Computed values

crystal	space group	expt.	method	remark	bulk modulus [GPa]
SnPb4Se4Te	R-3m	-	DFT (PBEsol)	-	52
Mn3Ge	R-3m	Mn3Ge (hexagonal kagome, antiferromagnetic, P63/mmc): bulk modulus 65.9 GPa (single crystal, 300 K, resonant ultrasound spectroscopy)	PET-OMat-S (machine-learned potential)	-	163
GdCoPbSi2	Fmm2	-	DFT (PBEsol)	-	103
Al4InP3Sb2	R3m	-	DFT (PBEsol)	-	66
Fe2SrO6	P-31m	-	SevenNet-l3i5 (machine-learned potential)	not the ground state	82
Zn2Ba2Se3S	Pm	-	MACE-MPA-0 (machine-learned potential)	-	21
MgCd3PdPtCu6	R3m	-	PET-OMat-S (machine-learned potential)	-	109
PoSe3	Im-3m	-	r2SCAN meta-GGA	-	68